Computed values

compound, space group, case, functional, remark, result, measured
ordered Hg0.5Cd0.5Se0.5Te0.5, No. 156, -, SOGGA, -, calculated band gap 0.00 eV, -
niobium dioxide (NbO2), No. 141, -, PBEsol, -, formation energy -2.60 eV/atom, "NbO2 (deformed rutile, I41/a): formation enthalpy -2.715 eV/atom (298.15 K, third-law analysis of data at 1100-1300 K, equilibrium with Nb)"
WRh3, No. 221, -, PBEsol, -, density of states within about 0.2 eV of the Fermi level 0.723 states/eV per atom; mean Fermi velocity 3.959 10⁵ m/s; shear modulus (Hill average) 176.1 GPa; Young's modulus (Hill average) 446.2 GPa; energy relative to the P63/mmc structure 58.32 meV/atom; Poisson's ratio (Hill average) 0.267, -
Pt2NiAuAl6, P3m1, -, HSE06, -, volume 15.6 Å³/atom, -
Sr3C, No. 67, at 0.5 GPa, r2SCAN, -, density of states within about 0.2 eV of the Fermi level 0.998 states/eV per atom, -
CoNiCu, P4/nmm, -, PBEsol+SOC, -, net magnetic moment 0.71 μB/atom, -
Ga3AlBAs5, No. 160, -, PET-OMat-S (machine-learned potential), -, shear modulus (Hill average) 41.98 GPa; Young's modulus (Hill average) 104.4 GPa; elastic constant C11 123.3 GPa; elastic constant C12 40.42 GPa; elastic constant C13 32.29 GPa; elastic constant C33 154.1 GPa, -
Ta4RhNi, No. 97, lattice fixed to that of Ta4RhSn, LDA, -, calculated band gap 0.00 eV, -
HfVCoSi2, No. 119, lattice fixed to that of HfZrCoSi2, r2SCAN, -, net magnetic moment 0.78 μB/atom, -
ordered Ge0.75Sn0.25S0.25Se0.75, No. 8, -, PBEsol, -, density 5.615 g/cm³; mean distance to the nearest neighbour 2.654 Å; lattice constant a 13.41 Å; lattice constant b 3.951 Å; lattice constant c 6.860 Å; β of the conventional cell 99.78 °, -
Cu2HgSiSeTe3, No. 8, "Cm ordering, 50% unlike pairs", HSE06, -, density of states within about 0.4 eV of the Fermi level 0.157 states/eV per atom, -
Ti2SiCrC4, P3m1, on the lattice of Ti2SiMoC4, r2SCAN, -, density of states within about 0.2 eV of the Fermi level 0.088 states/eV per atom; spin polarisation near the Fermi level 82.90 %; shear modulus (Hill average) 71.69 GPa; Young's modulus (Hill average) 187.0 GPa; elastic constant C11 291.6 GPa; elastic constant C12 107.6 GPa, -
Nb2FeCoNi2GaAl, No. 25, -, r2SCAN, -, calculated band gap 0.00 eV, -
PdTe2, Pa-3, -, PBEsol, -, bulk modulus 92 GPa, "PdTe2 (trigonal layered CdI2-type, P-3m1): bulk modulus 62.9 GPa (powder, 300 K, high-pressure XRD)"
C10H10FeN4O10, No. 2, -, LDA+U, -, mean electron effective mass 3.32 m_e, -
Na2TlAsO4, No. 121, -, LAK, -, volume 15.7 Å³/atom, -
CoAl2, I4/mmm, on the lattice of RuAl2, HISS, -, largest spin moment on one atom 1.427 μB, -
carbon dioxide (CO2), No. 166, at 1 GPa, PET-OMat-S+D3(BJ) (machine-learned potential), -, volume 13.8 Å³/atom, "CO2 (Pa-3) at ambient pressure: volume 14.82 Å³/atom (150 K, diffraction)"
stannite Cu2CdSnTe4, -, +1.2% (110) biaxial strain, optB88-vdW, -, calculated band gap 0.00 eV, -
YMn2C2, No. 139, ferromagnetic (110) planes stacked antiferromagnetically, TASK, -, density of states within about 0.4 eV of the Fermi level 0.680 states/eV per atom; largest spin moment on one atom 1.663 μB, -
ordered Hf0.5Ti0.5PdGe2, No. 99, -, HSE06, without LO-TO splitting, highest zone-center phonon frequency 242 cm-1, -
MnCoPd2, No. 12, -, PBEsol, -, density of states within about 0.2 eV of the Fermi level 0.970 states/eV per atom; mean Fermi velocity 2.896 10⁵ m/s; spin polarisation near the Fermi level -48.68 %; largest spin moment on one atom 3.470 μB, -
V2MoO8, No. 35, -, r2SCAN, doubtful: two programs disagree under PBEsol, reflectance at 589 nm 25.54 %; refractive index at 589 nm 3.037; extinction coefficient at 193 nm 1.389, -
InN, F-43m, at 10 GPa, MACE-MPA-0 (machine-learned potential), -, volume 15.0 Å³/atom, InN (P63mc) at ambient pressure: volume 15.39 Å³/atom (diffraction)